Within r2SCAN, the (111) RuGa₂ surface (Fddd, no. 70) (Ga-terminated, with Ga and Ru beneath) is found to have a tensile surface stress averaged over directions of 3.2 N/m.
The (001) facet of claudetite II (diarsenic trioxide) (P2₁/c, no. 14) (AsO-terminated, with AsO and O beneath, from the bulk band edges) was studied in r2SCAN+rVV10, where its ionization potential equals 6.09 eV.
Within r2SCAN+U, VO₂ (vanadium dioxide) (Pmma, no. 51) is found to have an energy of formation of -2.46 eV per atom. When VO2 (P21/c) is measured, the formation enthalpy is -713.8 kJ/mol (298 K, Kubaschewski thermochemical tables).
Within r2SCAN with HSE06 band edges, N on O's site in MgPd2PtO6 (Cmmm) (site 8p at 0.21 0.37 0, in equilibrium with the phases into which the crystal would decompose) is found to have a formation energy with Fermi level in mid gap of 3.13 eV.